Computed values

KCrO<sub>2</sub> (potassium chromite) (P6<sub>3</sub>/mmc); Boltzmann equation in r2SCAN+U; off-diagonal share of the phonon thermal conductivity at 300 K in an r2SCAN+U BTE calculation 0.58 %; mean relative phonon linewidth at 300 K (BTE, r2SCAN+U) 0.79 %
Hf3Zr2Si4 (P41212), (211) surface; r²SCAN; surface energy γ 2.14 J/m^2
CaGeSe<sub>2</sub> (R-3m); r2SCAN+rVV10; mass density 4.63 g/cm3; ΔE vs. competing phases 111 meV per atom; cohesive energy E<sub>c</sub> 4.09 eV per atom
BiLaO<sub>4</sub> (C2/c); HSE; calculated electronic band gap 2.45 eV
BaSb<sub>2</sub>Sn (112) surface (I4/mcm); r2SCAN+rVV10; work function φ 3.78 eV
Ba<sub>3</sub>Br<sub>2</sub>O<sub>5</sub>Sc<sub>2</sub> (I4/mmm); HSE06+D3; net spin moment 0.00 μ_B/atom
3R-tantalum disulfide; G₀W₀@r2SCAN; quasiparticle band narrowing at the Fermi energy (G₀W₀ on top of r²SCAN) 2 %; width of the occupied bands in r²SCAN-based single-shot GW 6.71 eV; G0W0 quasiparticle weight at the Fermi level (r2SCAN starting point) 0.643
SrGeO<sub>3</sub> (strontium germanate) (Pm-3m); HISS; calculated HISS band gap 3.04 eV; offset of the lowest direct gap above the band gap calculated with HISS 0.70 eV [expt.: band gap = 2.7 eV (cubic perovskite)]
orthorhombic zinc tin nitride (Pna2<sub>1</sub>), wavelength: 248, thickness: 2000, diameter: 80, bias: 5, gap: HSE06, bands: hse06; HSE06, with r2SCAN's spin-orbit correction; calculated photodiode E<sub>g</sub> 1.34 eV
FeNb<sub>4</sub>Si (P4/mcc); r²SCAN; mass density 7.79 g/cm3; ΔE vs. competing phases 78 meV per atom; cohesive energy E<sub>c</sub> 6.09 eV per atom; electronic density of states at the Fermi level N(E<sub>F</sub>) 0.91 per eV per atom
CGaMoNb (P-3m1); r²SCAN; 300 K resistivity of 8-nm-wide square nanowires from r2SCAN, corrected for spin-orbit interaction where applicable 32.3 μΩ cm; Drude momentum relaxation time of electrons at 300 K in r2SCAN, with any spin-orbit coupling correction included 7.4 fs; r2SCAN Ziman electron-phonon resistivity at 77 K, SOC-corrected where applicable 4.27 μΩ cm; unscreened free-carrier plasma energy (r2SCAN meta-GGA, any SOC correction included) 4.40 eV; d ln ρ<sub>e</sub>-ph/dT at T = 300 K (r2SCAN, SOC-corrected where applicable) 0.403 % per K; ratio of worst-direction to best-direction resistivity in r2SCAN, after any SOC correction 9.86
InS<sub>3</sub>Sc (Cmc2<sub>1</sub>); r2SCAN+rVV10; average volume per atom 23.3 Å³ per atom
Ta2NbPt3 (Pmma); Meep, on r2SCAN; extinction ratio of the wire-grid polariser at a wavelength of 365 nm 30.7 dB; transmission of the wire grid at 365 nm 65 %
NbSbSi (P4/nmm); r²SCAN; median-to-maximum ratio of the plasma frequencies along the three principal axes 1; planar-surface α<sub>s</sub> 52 %; luminous transmittance in daylight (200 nm film) 0.00 %; quasi-static Q<sub>LSPR</sub> (−ε<sub>1</sub>/ε<sub>2</sub>) at 555 nm 0.00; reflectance R at λ = 555 nm 49 %; polarization contrast in reflectance at 555 nm 6 points
FePt<sub>8</sub> (I4/mmm); r²SCAN; bulk modulus B<sub>0</sub> 261 GPa
La3GaO6 (Cmc21); r²SCAN; r2SCAN-BTE κ<sub>l</sub> ∥ a at 300 K 2.98 W/m-K; lattice contribution to the thermal conductivity along b at 300 K (Boltzmann transport, r2SCAN meta-GGA) 2.53 W/m-K; lattice contribution to the c-axis thermal conductivity at 300 K from Boltzmann transport theory at the r2SCAN level 4.19 W/m-K; κ-weighted median phonon MFP (r2SCAN, BTE, 300 K) 45.7 nm; average LTC at 300 K excluding isotope scattering, from r2SCAN Boltzmann transport calculations 3.23 W/m-K; four-phonon contribution to the total scattering rate of heat-carrying phonons at 300 K (BTE, r2SCAN) 6.1 %
dolomite-type BaTi(BO3)2 (R-3); r²SCAN; lattice thermal conductivity along the most conductive direction at 300 K (BTE, r2SCAN) 3.62 W/m-K
Ga<sub>2</sub>MgN<sub>4</sub>Si (I-42m); HSE; calculated electronic band gap 4.22 eV
zinc blende beryllium sulfide (F-43m); DD-r2SCANH; calculated electronic band gap 4.78 eV [expt.: band gap = 5.5 eV]
chalcopyrite silver aluminum sulfide (I-42d), temperature: 300; PET-MAD, anharmonic (SCPH), static frequency at 300 K, on a structure that the potential relaxed and DFT didn't; static frequency of the lowest Γ-point optical phonon at 300 K from SCPH with a machine-learned potential 37 1/cm
chalcopyrite ZnSnAs2 (I-42d), (116) surface; r2SCAN+rVV10; surface energy γ 0.87 J/m^2
Ba<sub>10</sub>O<sub>3</sub>Sb<sub>4</sub> (103) surface (I4/mmm); r²SCAN; work function φ 2.25 eV
CuTiW (110) surface (P4/nmm); GGA-PBEsol; surface energy γ 2.51 J/m^2
GePd<sub>5</sub> (110) surface (C2/m); r²SCAN; work function φ 4.98 eV
tetragonal zircon BiVO4 (I41/amd); Slack's formula on r2SCAN's elastic constants; phonon thermal conductivity at T = 300 K (Slack model) 1.7 W/m-K [expt.: BiVO4 (C2/c): thermal conductivity = 1.74 W/(m K) (polycrystal, 96% dense, 295 K, laser flash diffusivity with DSC heat capacity)]
BeCu<sub>4</sub>Lu (R3m); the bands' velocities (r2SCAN, with PBEsol's spin-orbit correction); unscreened free-carrier plasma energy (r2SCAN meta-GGA, any SOC correction included) 5.07 eV
As<sub>2</sub>CaCd<sub>2</sub> (P-3m1); r²SCAN; ΔH<sub>f</sub> -0.75 eV per atom
N<sub>5</sub>Ta<sub>4</sub> (I4/m); LDA; rigidity modulus 194 GPa; modulus of elasticity 487 GPa
Cd<sub>2</sub>P<sub>4</sub>SiSn (I-4); PBEsol, with HSE06's band energies; acoustic scattering fraction of the p-type resistivity ρ<sub>ac</sub>/ρ (nearest 5%) 10 %; τ<sub>m</sub> (holes) 45 fs; c-axis hole mobility (tetragonal, trigonal or hexagonal crystal) 150 cm²/Vs; hole mobility along the highest-mobility axis (full matrix elements) 150 cm²/Vs; abs(S) at n<sub>h</sub> = 10¹⁸ cm⁻³ (same model) 470 μV K⁻¹; valence-band DOS mass m*<sub>DOS</sub> based on HSE06 band energies 0.85 m_e
CaDy<sub>3</sub>Mn<sub>4</sub>Si<sub>4</sub> (P4mm); r²SCAN; bulk modulus B<sub>0</sub> 78 GPa
HfOSe (P2<sub>1</sub>3); r²SCAN; average volume per atom 16.3 Å³ per atom
Al<sub>4</sub>Ir<sub>2</sub>Mn (R-3m), gap: HSE06; Meep, on r2SCAN; best focus (BF) difference between two pitches on the photomask 5.6 nm; dense-line contrast of the mask 97.9 %